Computed values

Compound  Symmetry  measured  Theory  Result
CrSeO4  C2/c  -  TPSS  maximum atom-resolved spin moment 3.525 μ_B
kyanite (Al2SiO5)  P-1  a = 7.126, b = 7.852, c = 5.572 Å (single crystal, single-crystal X-ray diffraction, on the paper's own axes), density = 3.6 g/cm³ (kyanite)  DFT-PBE  a 5.636 Å; unit-cell parameter b 7.205 Å; c 7.935 Å; density 3.547 g/cc; mean NN distance 1.733 Å; shortest center-to-vertex distance in the O coordination polyhedron 1.637 Å